Simulation summary

Calculations on delafossite CuAlO2 in R-3m with PBEsol (remark: without LO-TO splitting) yield a top zone-centre optical mode of 753 cm-1. In experiments on it, the highest zone-centre phonon is 773 cm⁻¹ (delafossite 3R, powder, 300 K, Raman spectroscopy).
Calculations on LaYTa$_{2}$O$_{8}$ in P2, No. 3 with SevenNet-l3i5 (machine-learned potential) (remark: without LO-TO splitting) yield a top zone-centre optical mode of 775 cm-1.
Calculations on VMo$_{3}$Te$_{2}$S$_{6}$ in Pm, No. 6 (uniaxial [100] strain of -0.8%) with LDA yield a volume of 18.7 Å^3/atom.
With SevenNet-l3i5 (machine-learned potential), we obtain for antiperovskite Sr$_{3}$PbO in Pm$\bar{3}$m, No. 221 a Hill shear modulus of 19.73 GPa, a Hill-averaged Young's modulus of 49.30 GPa, an elastic constant C$_{11}$ of 57.95 GPa, an elastic constant C$_{12}$ of 20.16 GPa, an elastic constant C$_{44}$ of 20.31 GPa and a ν (Hill average) of 0.249.
With PBEsol, we obtain for CrGa4 in Immm (remark: not the ground state) a volume of 16.8 Å^3/atom.
Calculations on W2TeO9 in P-3m1 with MACE-MPA-0 (machine-learned potential) yield a Hill shear modulus of 113.7 GPa, a Hill-averaged Young's modulus of 282.7 GPa, an elastic constant C$_{11}$ of 326.2 GPa, an elastic constant C$_{12}$ of 82.76 GPa, an elastic constant C$_{13}$ of 139.7 GPa and an elastic constant C$_{33}$ of 273.8 GPa.
Calculations on BiAlSb$_{2}$ in P$\bar{4}$m2, No. 115 with r2SCAN+rVV10 yield a softest optical mode frequency at q = 0 (negative if unstable) of 37.25 cm-1.
With rev-vdW-DF2, we obtain for Ge4SSe3 in Pmc21 (-2% uniaxial strain along [100]) a theoretical electronic band gap of 0.78 eV. Experiment gives GeS0.25Se0.75 (alloy, Pnma) a band gap of 1.27 eV (nanostructure, diffuse reflectance).